Simulation summary

Task: estimate the PBEsol result for Cd2CaAs2 (space group P-3m1, #164).
Answer: density 5.845 g/cm3, nearest-neighbor distance averaged over all atoms 2.762 Å, unit-cell edge length a 4.379 Å, c lattice constant 7.095 Å and average nearest-neighbor distance at the 6-coordinate Ca site 3.027 Å
Experiment gives it a density of 5.74 g/cm³ (CaAl2Si2 type, X-ray density, X-ray diffraction) and a = 4.391, c = 7.184 Å (diffraction).

Q: What does PBEsol give for ordered YSc0.5Al0.5N2 (space group R-3m, #166) (R3m-ordered, unlike-pair fraction 40%)?
A: The density is 5.285 g/cm3 and the nearest-neighbor distance averaged over all atoms is 2.258 Å.

Q: What does PBEsol give for Al4CoPt3 (space group R3, #146)?
A: The density is 11.28 g/cm3, the nearest-neighbor distance averaged over all atoms is 2.487 Å, the unit-cell edge length a is 6.808 Å, the c lattice constant is 8.277 Å and the average nearest-neighbor distance at the 7-coordinate Co site is 2.547 Å.

Task: estimate the PBEsol result for CuIrTi6 (space group Pm-3, #200).
Answer: density 7.473 g/cm3, nearest-neighbor distance averaged over all atoms 2.540 Å, unit-cell edge length a 4.941 Å and average nearest-neighbor distance at the 12-coordinate Cu site 2.761 Å

Task: estimate the rVV10 result for TaWO4 (space group P-6m2).
Answer: density 9.762 g/cm3, nearest-neighbor distance averaged over all atoms 2.082 Å, unit-cell edge length a 2.929 Å, c lattice constant 9.819 Å and average nearest-neighbor distance at the 3-coordinate O site 2.082 Å

Task: estimate the PBEsol result for EuSi3 (space group P4/mmm, #123).
Answer: density 5.703 g/cm3, nearest-neighbor distance averaged over all atoms 2.895 Å, unit-cell edge length a 4.094 Å, c lattice constant 4.103 Å and average nearest-neighbor distance at the 12-coordinate Si site 2.897 Å

Q: What does PBEsol give for NbZr7N8 (space group C2/m, #12)?
A: The density is 7.536 g/cm3, the nearest-neighbor distance averaged over all atoms is 2.253 Å, the unit-cell edge length a is 10.13 Å, the lattice parameter b is 4.532 Å, the c lattice constant is 9.061 Å and the β (conventional cell) is 116.6 degrees.

Task: estimate the rev-vdW-DF2 result for B2NP (space group P-6m2).
Answer: density 2.269 g/cm3, nearest-neighbor distance averaged over all atoms 1.687 Å, unit-cell edge length a 2.921 Å, c lattice constant 6.595 Å and average nearest-neighbor distance at the 3-coordinate B site 1.687 Å